DFT results

PBEsol run on OsRhPtNi [Pmmm, #47] finished: V/N = 13.3 Å³ per atom
PBEsol run on Mn23C6 [Fm-3m, #225], P = 6 GPa (remark: doubtful) finished: V/N = 9.1 Å³ per atom [measured: Mn23C6 (Fm-3m) at ambient pressure: volume 10.25 Å³/atom (298 K, diffraction)]